Q: What does HSE06 give for a (010)-oriented surface of GaTaO₄ (space group Pna2₁, #33) (13.9 Å film)?
A: The computed energy gap is 4.8 eV.
In the lab, bulk GaTaO4 (P2/c) shows a band gap of 4.61 eV (powder, diffuse reflectance).

Q: What does TPSS give for a neutral vacancy on the Pt sublattice (site 4 of 4) in Mg₂Pt₉Ga (space group P4/mmm, #123) (24-atom cell, from the pure elements) (remark: doubtful: it includes the strain energy of another functional's geometry)?
A: The formation energy E_f is 1.5 eV.

Q: What does PBEsol+SOC give for a (0001)-oriented surface of Ru₂Co (space group P3̄m1, #164) (12.6 Å film)?
A: The total magnetic moment per atom is 0.3 μ_B/atom.

Q: What does PBEsol give for RbGdTe4 (space group P4/nbm)?
A: The average volume per atom is 35 Å3/atom.
When it is measured, the volume is 35.29 Å³/atom (diffraction).

Task: estimate the PET-MAD-S 1.6 (machine-learned potential) result for a (100)-oriented surface of MgPd₂Ag₆ (space group C2/m, #12) (11.5 Å film).
Answer: specific surface energy 1.2 J/m²

Task: estimate the HSE06 result for Al substituting for Ga (next to 1 Ga, 1 S and 2 Te) in a sheet of Ga3TeSeS (5.56% Al).
Answer: computed maximum gap around the Fermi energy 2.284 eV and computed HOMO-LUMO gap 2.284 eV

Task: estimate the r2SCAN result for Se-site As (site 1 of 3) in Cd₂Hg₄S₃Se₃ (space group Cm, #8) (8.33% As).
Answer: computed HOMO-LUMO gap 0.000 eV

Task: estimate the r2SCAN result for Cr₂O₃ (space group Immm, #71) (remark: not the ground state).
Answer: total magnetic moment per atom 1.2 μ_B/atom